First-principles data

According to r2SCANh, CrTi15S32 in R-3m has a cell volume per atom of 19.5 Å^3/atom. At the r2SCAN+U level, hexavanadium tridecaoxide in C2/m shows a cell volume per atom of 11.4 Å^3/atom. In experiments on it, the volume is 11.49 Å³/atom (diffraction). At the HSE06 level, Zr8Mo4SbO20(PO4)7 in P1 shows a cell volume per atom of 16.1 Å^3/atom. According to r²SCAN, pentlandite nonacobalt octasulfide has a cell volume per atom of 13.5 Å^3/atom. In the lab, Co9S8 (Fm-3m) shows a volume of 14.39 Å³/atom (diffraction). According to r2SCAN+rVV10, Nb3Te4Se2 in C2/m has a cell volume per atom of 25.2 Å^3/atom. At the r²SCAN level, Rb3MnBr5 in I4/mcm shows a cell volume per atom of 36.0 Å^3/atom. At the r²SCAN level, TiTa2Fe8Al in P3m1 shows a cell volume per atom of 13.1 Å^3/atom. At the r²SCAN level, ZrCuCd in P4/nmm shows a cell volume per atom of 18.2 Å^3/atom. At the r²SCAN level, PtVO4 in Cmmm shows a cell volume per atom of 10.3 Å^3/atom. At the r2SCANh level, Li3LaAs2 in P-3m1 shows a cell volume per atom of 19.3 Å^3/atom. At the PBE0 level, LaAg(CO3)2 in Pmc21 shows a cell volume per atom of 12.6 Å^3/atom. At the r²SCAN level, Ta2WBe2 in P4/mbm shows a cell volume per atom of 13.4 Å^3/atom.